Calculated properties

LaYRh2As2 (Imm2), 1 + 1 superlattice | DFT-r2SCAN | density: 7.697 g/cm³ | mean distance to the nearest neighbour: 2.652 Å | lattice constant a: 4.084 Å | lattice constant b: 4.097 Å | lattice constant c: 15.05 Å | mean distance from La to its 12 nearest neighbours: 3.195 Å
CoPd3SeSTe2 (P3m1), superlattice with 1/1 periodicity | DFT-PBE | volume: 18.9 Å³/atom
scandium aluminum gallium nitride Sc4AlGaN6 (Pmmm), superlattice with 1/1 periodicity | DFT-PBE (remark: doubtful) | mean electron mass: 0.35 m_e
scandium aluminum nitride Sc2AlN3 (Immm) | DFT (LDA) (remark: doubtful) | mean electron mass: 0.31 m_e
intermetallic SrMg2Bi2 (P-3m1) | DFT (LDA) (remark: doubtful: it includes the strain energy of another functional's geometry) | energy of formation: -0.65 eV/atom
GaAlSb2 (P-4m2) | DFT-PBE | lattice constant a: 4.407 Å | lattice constant c: 6.206 Å | density: 4.688 g/cm³ | mean distance to the nearest neighbour: 2.695 Å | mean distance from Al to its 4 nearest neighbours: 2.695 Å
MnP-type rhodium germanide | RPBE | density of states within about 0.4 eV of the Fermi level: 0.440 states/eV per atom
cubic barium titanium oxide | SevenNet-l3i5 (machine-learned potential) | volume: 13.1 Å³/atom; vs measured: volume 12.86 Å³/atom (diffraction)
AlBP2 (P3m1) | DFT-PBEsol | density: 2.623 g/cm³ | mean distance to the nearest neighbour: 2.080 Å | lattice constant a: 3.488 Å | lattice constant c: 5.992 Å | mean distance from Al to its 4 nearest neighbours: 2.290 Å
HfSTe, sheet | DFT (LDA) | density of states within about 0.2 eV of the Fermi level: 0.270 states/eV per atom
Ge2STe (Cm) | DFT-PBE (remark: doubtful) | mean electron mass: 0.16 m_e
MgVAsP (P-6m2), 2 + 2 superlattice | revPBE | density of states within about 0.4 eV of the Fermi level: 0.601 states/eV per atom | largest spin moment on one atom: 0.000 μB
BiSbSTe2, atomically thin sheet, bilayer, 180° twist, Te on top of Te | HSE06@PBE | computed band gap: 1.00 eV
PbSiSn2 (R3m) | DFT-PBEsol | volume: 32.1 Å³/atom
intermetallic AgCuPdSn (Pm) | DFT-PBEsol | volume: 15.9 Å³/atom
ZrSSe, atomically thin sheet | DFT-PBE | computed smallest direct gap: 1.091 eV
sodium silver chloride NaAgCl2 (P4/nmm), superlattice with 2/2 periodicity | DFT-PBEsol | computed band gap: 1.61 eV
intermetallic CoRhNi2Cu2 (Pmm2), superlattice with 2/2 periodicity | DFT (LDA) | net moment: 0.52 μB/atom
Al4P2AsSb (Cm) | PET-OMAD-S (machine-learned potential) | bulk modulus: 69 GPa
BiSbSe2Te, atomically thin sheet | r2SCAN+rVV10 | ionization energy: 5.82 eV
NbTaCN (P3m1) | DFT-PBEsol | energy of formation: -0.84 eV/atom
yttrium scandium indium nitride Y2ScInN4 (R-3m), superlattice with 1/1 periodicity | DFT (LDA) | hole mass (harmonic mean over directions): 0.538 m_e
WMoGe2Si2 (Aem2), superlattice with 2/2 periodicity | DFT-PBEsol | volume: 14.1 Å³/atom
potassium lanthanum titanium oxide KLaTi2O6 (Pmm2) | DFT-PBEsol | lattice constant a: 3.887 Å | lattice constant b: 7.805 Å | lattice constant c: 3.887 Å | density: 5.207 g/cm³ | mean distance to the nearest neighbour: 2.086 Å | mean distance from Ti to its 6 nearest neighbours: 1.954 Å
In2SeS, sheet, two layers, turned 180°, Se over a hollow | PBE+D3(BJ) | lattice constant a: 3.942 Å | mean distance to the nearest neighbour: 2.594 Å | height between the outermost atoms: 13.41 Å | spacing of the two layers' centres: 8.143 Å
TlLuPI, atomically thin sheet, bilayer, 180° twist, Tl on top of Lu | DFT-HSE06 (remark: doubtful: the run may have ended in a false, metastable or unconverged electronic or spin state) | computed smallest direct gap: 2.379 eV
Sn4S2SeTe (Pm) | DFT-PBEsol | mean distance from Sn to its 2 nearest neighbours: 2.705 Å
AlBSb2 (P-4m2) | DFT-PBE | density: 4.871 g/cm³ | mean distance to the nearest neighbour: 2.440 Å | lattice constant a: 4.023 Å | lattice constant c: 5.924 Å | mean distance from Al to its 4 nearest neighbours: 2.632 Å
GaInSeTe, atomically thin sheet, bilayer, 180° twist, Se on top of In | MACE-MPA-0+D3(BJ) (machine-learned potential) | binding energy of the two layers: 0.359 J/m²
intermetallic FeNi2 (P-6m2) | DFT-PBE | density of states within about 0.4 eV of the Fermi level: 1.135 states/eV per atom | spin polarisation near the Fermi level: -54.41 % | largest spin moment on one atom: 2.501 μB
SnGe3S2TeSe (Pm), superlattice with 2/2 periodicity | rev-vdW-DF2 | density: 5.125 g/cm³ | mean distance to the nearest neighbour: 2.530 Å | lattice constant a: 4.414 Å | lattice constant b: 3.956 Å | lattice constant c: 22.53 Å | β of the conventional cell: 90.47 °
Li2Rb2SeS (Pmm2), superlattice with 3/3 periodicity | DFT-r2SCAN | mean distance from S to its 4 nearest neighbours: 2.560 Å